DFT results

willemite-II silicon nitride (space group I4̄3d, No. 220), -1.5% strain applied along the [001] axis
functional: PET-OMAD-S (machine-learned potential)
mean atomic volume: 9.6 A^3/atom
experiment: unstrained Si3N4 (P63/m): volume = 10.39 Å³/atom (150 K, diffraction)

HfTiO₄ (hafnium titanate) (space group P2₁2₁2, No. 18)
functional: PW91
mean atomic volume: 11.4 A^3/atom

ZrNiSi₂ (space group P4/mmm, No. 123), lattice parameters set to TiNiSi₂ values
functional: WC
net magnetic moment μ: 0.00 μ_B/atom

TaNbBi₂ (space group Imm2, No. 44)
functional: LDA
E_f: 0.45 eV/atom

LaYFe₂O₆ (space group Pmc2₁, No. 26)
functional: PBE+U
E_f: -2.87 eV/atom

LiCaSn₂ (space group F4̄3m, No. 216)
functional: r2SCAN
D(E) averaged from about 0.2 eV below to about 0.2 eV above E_F: 0.436 states/eV per atom
average electron speed at the Fermi level: 5.971 10⁵ m/s

Li₇NbO₆ (space group R3, No. 146)
functional: PBE
mean atomic volume: 9.4 A^3/atom

Ba₂SrSn₃O₉ (space group P4/mmm, No. 123), (001) plane strained biaxially by +3%
functional: PBEsol
mean atomic volume: 14.4 A^3/atom

LaYSc2O6 (space group P-3m1), -1% biaxial strain in the (0001) plane
functional: r2SCAN
strain component in the direction normal to (0001): 1.025 %

Ti₄CN₃ (space group C2/m, No. 12), -0.8% strain applied along the [100] axis
functional: PBEsol
D(E) averaged from about 0.2 eV below to about 0.2 eV above E_F: 0.360 states/eV per atom
strain energy: 0.924 meV per atom
axial stress under uniaxial loading (tensile positive): -3.704 GPa

Al₂SeS (space group R3m, No. 160)
functional: HSE06
calculated band gap: 1.97 eV

In2PSb (space group R-3m), +1% biaxial strain in the (0001) plane
functional: PET-OMat-S (machine-learned potential)
mean atomic volume: 25.1 A^3/atom